DFT results

Formula; Space group; Case; experimental value; Functional; Remark; Result
SiC; P-6m2; -; SiC (R3m): volume 10.35 Å³/atom (diffraction); SevenNet-l3i5 (machine-learned potential); -; volume 8 Å³ per atom
CuPt-ordered In2PAs; -; +0.5% [0001] uniaxial strain; -; DFT-PBEsol; without LO-TO splitting; highest zone-center phonon frequency 299 cm⁻¹
Ti2CN; P4/mmm, No. 123; using the Zr2CN cell parameters; -; DFT-PBE; -; "mean distance to the nearest neighbour 2.327 Å; mean distance from the Ti site to its 6 nearest neighbours 2.327 Å"
Li2TaNbO6; R-3, No. 148; -1% [1-100] uniaxial strain; -; DFT-PBEsol; doubtful; hole mass (harmonic mean over directions) 1.737 m_e